Rb2Ba2AsSb (P4mm); HSE06; volumetric mass density: 3.708 g/cm³; ⟨dNN⟩: 3.386 Å; lattice parameter a: 5.837 Å; lattice parameter c: 8.442 Å; average Ba-site bond length (4 nearest neighbors): 3.374 Å
CaCuAs (P6_3/mmc); PBEsol; volumetric mass density: 5.096 g/cm³; ⟨dNN⟩: 2.623 Å; lattice parameter a: 4.137 Å; lattice parameter c: 7.851 Å; average Ca-site bond length (12 nearest neighbors): 3.091 Å [expt.: a = 4.184 Å (X-ray diffraction)]
GeSbSe3 (R-3); rVV10; volumetric mass density: 5.177 g/cm³; ⟨dNN⟩: 2.541 Å; lattice parameter a: 6.929 Å; lattice parameter c: 19.96 Å; average Ge-site bond length (4 nearest neighbors): 2.432 Å
NaInS2 (R3m); r2SCAN; volumetric mass density: 3.933 g/cm³; ⟨dNN⟩: 2.708 Å; lattice parameter a: 3.796 Å; lattice parameter c: 20.49 Å; average In-site bond length (6 nearest neighbors): 2.643 Å
RbLiO (F-43m); HSE06; volumetric mass density: 3.191 g/cm³; ⟨dNN⟩: 2.636 Å; lattice parameter a: 6.088 Å; average Li-site bond length (4 nearest neighbors): 2.636 Å
VSi2 (Fm-3m); r2SCAN; volumetric mass density: 3.831 g/cm³; ⟨dNN⟩: 2.471 Å; lattice parameter a: 5.705 Å; shortest V nearest-neighbor distance: 2.471 Å [expt.: VSi2 (hexagonal, P6222): density 4.7 g/cm³]
Ba3Fe2PbS9 (P-3m1); PBEsol; volumetric mass density: 4.916 g/cm³; ⟨dNN⟩: 2.496 Å; lattice parameter a: 6.525 Å; lattice parameter c: 9.340 Å; average distance from the S site to the atoms in its nearest-neighbour shell: 2.296 Å
Ti6ZnSn2 (P-62m); r2SCAN; volumetric mass density: 6.031 g/cm³; ⟨dNN⟩: 2.694 Å; lattice parameter a: 7.307 Å; lattice parameter c: 3.514 Å; average Zn-site bond length (9 nearest neighbors): 2.632 Å
Si10GeC (Cm); r2SCAN; volumetric mass density: 2.735 g/cm³; ⟨dNN⟩: 2.209 Å; lattice parameter a: 19.42 Å; unit cell dimension b: 3.734 Å; lattice parameter c: 6.490 Å; lattice angle β of the conventional cell: 109.4 deg
Pd4Cu3 (R3); r2SCAN; volumetric mass density: 10.77 g/cm³; ⟨dNN⟩: 2.620 Å; lattice parameter a: 7.093 Å; lattice parameter c: 6.541 Å; average Pd-site bond length (12 nearest neighbors): 2.684 Å
CaGa2As2 (R-3m); r2SCAN; volumetric mass density: 4.762 g/cm³; ⟨dNN⟩: 2.582 Å; lattice parameter a: 3.991 Å; lattice parameter c: 24.98 Å; average Ga-site bond length (4 nearest neighbors): 2.499 Å [expt.: CaGa2As2 (trigonal): density 4.793 g/cm³ (200 K, calculated from X-ray cell)]
VSi5C6 (P3m1); r2SCAN; volumetric mass density: 3.453 g/cm³; ⟨dNN⟩: 1.890 Å; lattice parameter a: 3.085 Å; lattice parameter c: 15.37 Å; average V-site bond length (4 nearest neighbors): 1.963 Å
Mo4Se3 (R-3m); r2SCAN+rVV10; volumetric mass density: 8.472 g/cm³; ⟨dNN⟩: 2.512 Å; lattice parameter a: 3.172 Å; lattice parameter c: 41.88 Å; average distance from the Mo site to the atoms in its nearest-neighbour shell: 2.543 Å
Ta3Mo3Ge2Si (P-62m); r2SCAN; volumetric mass density: 11.87 g/cm³; ⟨dNN⟩: 2.577 Å; lattice parameter a: 6.994 Å; lattice parameter c: 3.317 Å; average Ta-site bond length (13 nearest neighbors): 2.917 Å
Hf2Al (I4/mmm); r2SCAN; volumetric mass density: 10.58 g/cm³; ⟨dNN⟩: 2.930 Å; lattice parameter a: 3.346 Å; lattice parameter c: 10.76 Å; average Hf-site bond length (8 nearest neighbors): 2.990 Å [expt.: Hf2Al (I4/mcm): density 10.283 g/cm³ (X-ray)]
NbTaMo4 (Cmm2); r2SCAN; volumetric mass density: 11.15 g/cm³; ⟨dNN⟩: 2.736 Å; lattice parameter a: 3.193 Å; unit cell dimension b: 4.558 Å; lattice parameter c: 13.46 Å; average Ta-site bond length (8 nearest neighbors): 2.780 Å
CdSe (R3m); PBEsol; volumetric mass density: 5.649 g/cm³; ⟨dNN⟩: 2.633 Å; lattice parameter a: 4.302 Å; lattice parameter c: 63.19 Å; average Se-site bond length (4 nearest neighbors): 2.634 Å [expt.: CdSe (hexagonal, P63mc): density 5.67 g/cm³]
Hf2Mo2C3N (Pmmm); PBEsol; volumetric mass density: 11.20 g/cm³; ⟨dNN⟩: 2.173 Å; lattice parameter a: 3.198 Å; unit cell dimension b: 4.388 Å; lattice parameter c: 6.327 Å; average Mo-site bond length (6 nearest neighbors): 2.235 Å
Co2CuAl (Fm-3m); r2SCAN; volumetric mass density: 7.628 g/cm³; ⟨dNN⟩: 2.452 Å; lattice parameter a: 5.662 Å; average Co-site bond length (8 nearest neighbors): 2.452 Å
In4Bi3SbS4 (P1); r2SCAN+D3(BJ); volumetric mass density: 6.163 g/cm³; ⟨dNN⟩: 2.652 Å; lattice parameter a: 6.507 Å; unit cell dimension b: 8.014 Å; lattice parameter c: 8.116 Å; mean separation ⟨d⟩ between antimony and its 3 closest neighbors: 2.885 Å
V4TiC4 (I4/m); r2SCAN; volumetric mass density: 5.465 g/cm³; ⟨dNN⟩: 1.953 Å; lattice parameter a: 6.655 Å; lattice parameter c: 4.112 Å; average Ti-site bond length (4 nearest neighbors): 2.120 Å
Mn2AlPb (I4mm); r2SCAN; volumetric mass density: 8.973 g/cm³; ⟨dNN⟩: 2.538 Å; lattice parameter a: 2.909 Å; lattice parameter c: 15.04 Å; average Pb-site bond length (10 nearest neighbors): 2.912 Å
LaAlTa2O8 (P2/m); HSE06; volumetric mass density: 7.402 g/cm³; ⟨dNN⟩: 1.977 Å; lattice parameter a: 4.709 Å; unit cell dimension b: 3.142 Å; lattice parameter c: 9.945 Å; lattice angle β of the conventional cell: 90.49 deg
BaBi2S2O4 (C2); HSE06; volumetric mass density: 6.196 g/cm³; ⟨dNN⟩: 2.273 Å; lattice parameter a: 5.889 Å; unit cell dimension b: 10.24 Å; lattice parameter c: 6.104 Å; lattice angle β of the conventional cell: 95.85 deg